First-principles data

With PET-MAD-S 1.6 (machine-learned potential), we obtain for Cs2HfF4I2 (I4/mmm) an average volume per atom of 33.7 Å³ per atom.
Calculations on potassium hexafluororhenate(IV) (P-3m1) with DFT-PBEsol yield an average volume per atom of 14.9 Å³ per atom. Experiment gives it a volume of 15.34 Å³/atom (diffraction).
Calculations on Pb3STe2 (Immm) with PET-OMat-S (machine-learned potential) yield an average volume per atom of 32.6 Å³ per atom.
With PET-OMAD-S+D3(BJ) (machine-learned potential), we obtain for OCl2 (I41/amd) an average volume per atom of 19.0 Å³ per atom.
Calculations on Hf2Nb2WC5 (R3m) with DFT-HSE06 yield an average volume per atom of 11.4 Å³ per atom.
Calculations on neptunium (P4/nmm) (under biaxial strain of +3% in the (001) plane) with DFT-r2SCAN yield an average volume per atom of 18.7 Å³ per atom. Experiment gives unstrained Np (Pnma) a volume of 19.22 Å³/atom (diffraction).
Calculations on Ni3S (C2/m) with PET-OMAD-S (machine-learned potential) yield an average volume per atom of 11.4 Å³ per atom.
Calculations on In3BP4 (R3m) with DFT-PBEsol yield an average volume per atom of 21.9 Å³ per atom.
With DFT-r2SCAN, we obtain for TiPtAl (P63/mmc) an average volume per atom of 15.3 Å³ per atom.
With DFT-HSE06, we obtain for Ti4MoCo (Cmmm) an average volume per atom of 15.1 Å³ per atom.
Calculations on CSi4 (I41/amd) with DFT-r2SCAN yield an average volume per atom of 15.8 Å³ per atom.
Calculations on MgVF6 (I4/mmm) with DFT-PBEsol yield an average volume per atom of 13.9 Å³ per atom.
Calculations on Co2PtCu (Pmmm) with PET-OMat-S (machine-learned potential) yield an average volume per atom of 12.5 Å³ per atom.
With DFT-PBEsol, we obtain for Y2NbCu6 (P6/mmm) an average volume per atom of 15.5 Å³ per atom.
Calculations on Cu2HgSnSe2Te2 (P1) (P1 ordering, 67% unlike pairs) with PET-OMAD-S (machine-learned potential) yield an average volume per atom of 26.7 Å³ per atom.
With SevenNet-0 (machine-learned potential), we obtain for cadmium tin phosphide (Amm2) an average volume per atom of 26.5 Å³ per atom.